Simulation summary

| Formula | Space group | Case | Theory | Remark | Result | expt. |
|---|---|---|---|---|---|---|
| rhombohedral BiFeO3 | R3c | - | MACE-MPA-0 (machine-learned potential) | - | lowest optical phonon at the zone centre (negative if imaginary) 82.23 cm⁻¹ | - |
| triclinic AlIn3P2AsSb | P1, #1 | - | HSE06 | - | density 4.848 g/cm³; mean distance to the nearest neighbour 2.497 Å; lattice constant a 6.007 Å; lattice constant b 6.012 Å; lattice constant c 7.307 Å; mean distance from In to its 4 nearest neighbours 2.644 Å | - |
| orthorhombic Sc6Li2CdGa3 | Immm, #71 | - | PET-OMAD-S (machine-learned potential) | - | bulk modulus 65 GPa | - |
| hexagonal YZr3 | P63/mmc, #194 | - | r²SCAN | - | density of states within about 0.2 eV of the Fermi level 0.821 states/eV per atom | - |
| orthorhombic copper germanium sulfide (Cu2GeS3) | Imm2, #44 | +1.2% uniaxial strain along [001] | GGA-PBEsol | - | lowest optical phonon at the zone centre (negative if imaginary) 68.82 cm⁻¹ | - |
| triclinic Po3Se2S4 | P1, #1 | - | SCAN+rVV10 | doubtful | electron effective mass 0.26 electron masses | - |
| tetragonal Cs2HgSiSe4 | I-4, #82 | on the lattice of Cs2HgGeSe4 | GGA-PBEsol | without LO-TO splitting | highest zone-center phonon 389 cm⁻¹ | - |
| tetragonal CaZrIr2 | P4/mmm, #123 | -4.5% biaxial strain in the (001) plane | SOGGA | - | energy relative to the unstrained cell 57.22 meV/atom; mean in-plane stress, positive in tension -10.99 GPa | - |
| tetragonal ZrAu4 | I4/m, #87 | on the lattice of TiAu4 | GGA-PBEsol | - | lowest optical phonon at the zone centre (negative if imaginary) 94.13 cm⁻¹ | - |
| orthorhombic K4SiGeP4 | I222, #23 | +1% uniaxial strain along [001] | r²SCAN | - | static dielectric constant 9 | - |
| orthorhombic Sr2PtZn | Amm2, #38 | - | GGA-PBEsol | - | bulk modulus 38 GPa | - |
| ReIn | P6/mmm | - | r²SCAN | - | formation energy 0.3 eV per atom | - |
| cubic Nb3Pd | Pm-3n, #223 | - | WC | - | density of states within about 0.2 eV of the Fermi level 1.267 states/eV per atom | - |
| monoclinic CoCuNi2 | P2/m, #10 | - | HSE06 | doubtful: the cell isn't fully relaxed | density of states within about 0.4 eV of the Fermi level 0.298 states/eV per atom; spin polarisation near the Fermi level -23.79 %; highest zone-centre vibration of the computed cell 265.4 cm⁻¹; largest spin moment on one atom 2.165 μB; energy of mixing from CoNi3 and CoCu3 in the R-3m structure 6.203 meV/atom | - |
| SrMgGe | Pnma | - | LDA | - | volume 24 Å³ per atom | - |
| cubic NbCd3 | Pm-3m, #221 | - | HISS | - | volume 19 Å³ per atom | volume 18.72 Å³/atom (diffraction) |